Formula & Symmetry & Functional & Result & experiment \\
\hline
Ti2Os & I4/mmm & linear response in PBEsol & electron-phonon coupling λ 0.43 & - \\
RbGaGe$_{2}$O$_{6}$ & C222$_{1}$, orthorhombic & PBE0 & band gap by PBE0 5.86 eV & - \\
Na2AgSn & R3m & r²SCAN & states at Fermi level 0.461 per eV per atom & - \\
thorium germanide ThGe & Fm$\bar{3}$m, cubic & phonons alone in r²SCAN, at 300 K & mean free path of electrons at 300 K in r2SCAN 24.5 nm & - \\
SrB4O7 & Pmn21 & r²SCAN+rVV10 & volume 8.3 Å³/atom & volume = 8.37 Å³/atom (diffraction) \\
Hg-Pb-Bi compound HgPbBi & P3m1, trigonal & LDA & density 12.61 g/cm³; states at Fermi level 0.51 per eV per atom & - \\
LaBN$_{2}$ & Cmc2$_{1}$, orthorhombic & r²SCAN & density 5.49 g/cm³; energy above competing phases 56 meV/atom; cohesive energy 6.43 eV/atom & - \\
La$_{4}$Nb$_{3}$O$_{12}$(AsO$_{4}$) & P$\bar{4}$, tetragonal & r²SCAN & highest vibration at Γ, without the longitudinal shift 817 cm⁻¹; strongest Raman line between 700 and 1400 cm⁻¹ 817 cm⁻¹; scattering efficiency of the strongest Raman line between 700 and 1400 cm⁻¹ 192.7 10⁻⁹ per cm and steradian; scattering efficiency of all the Raman lines between 700 and 1400 cm⁻¹, longitudinal ones aside 294.3 10⁻⁹ per cm and steradian; share of the strongest Raman line between 700 and 1400 cm⁻¹ in the spectrum's area 19 % & - \\